DFT results

[r²SCAN+rVV10] Tb4N2Se3 (C2/m): V/N = 23 Å3/atom [expt.: volume = 23.02 Å³/atom (diffraction)]